Calculated properties

formula	symmetry	system	theory	volume [Å³/atom]	experiment
LiSrZnF6	P312	biaxial ε∥ = -0.75%, (0001) plane	MACE-MPA-0 (machine-learned potential)	14	-
NbCo2Zn	Fm-3m	biaxial ε∥ = +2.4%, (001) plane	r2SCAN	13	-
PdPtAg2	F222	-	PBEsol	16	-
NaLi2BiBr6	R3	-	HSE06	29	-
Ag2CdGeSe2S2	C2	-	PET-MAD-S 1.6+D3(BJ) (machine-learned potential)	24	-
molybdenum dibromide dioxide (MoO2Br2)	Cc	-	rVV10	23	-
Si2GeSn	Fmm2	+0.5% uniaxial deformation along [001]	PET-OMat-S (machine-learned potential)	26	-
CsCa2TaO5	Immm	-	r2SCAN+D3(BJ)-ATM	15	-
TaVIr6Al4	I4/mmm	-	PET-MAD-S 1.6 (machine-learned potential)	14	-
Al2InBNP3	Cm	-	r2SCAN	17	-
Nb2PtNi	P4/mmm	-	PBEsol	15	-
D022 tantalum trialuminide	-	-	PBEsol	16	volume = 15.75 Å³/atom (293 K, diffraction)
C2BrNO	P-1	at 3 GPa	rVV10	15	-
barium trisulfide (BaS3)	P-421m	-	LDA	23	BaS3 (P21212): volume = 24.16 Å³/atom (diffraction)
In2Bi2Se5	P-3m1	-	r2SCAN+D3(BJ)	27	-
MgCd4Te5	R3m	+2.25% uniaxial strain along [1-100]	HSE06	35	-
SrMgO2	P4/nmm	-	LDA	13	-
TiNbCu4Al2	Pmm2	-	GAM	14	-
ZrCoNiSi2	I-4m2	+1% uniaxial deformation along [001]	AM05	13	-
InGa2BSb3P	Cm	biaxial ε∥ = +1%, (010) plane	PBEsol	25	-
Zn3S2Te	I-4m2	biaxial ε∥ = +2.4%, (001) plane	r2SCAN	23	-
titanium orthosilicate (TiSiO4)	I-4	biaxial ε∥ = +1%, (001) plane	PBEsol	21	-
A15 trivanadium silicide	-	+1.6% uniaxial deformation along [111]	rMS-RPBEl	13	unstrained V3Si (Pm-3n): volume = 13.03 Å³/atom (diffraction)
ReB2	R-3m	+1.6% biaxial strain in the (10-10) plane	rev-vdW-DF2	9	unstrained ReB2 (P63/mmc): volume = 9.08 Å³/atom (diffraction)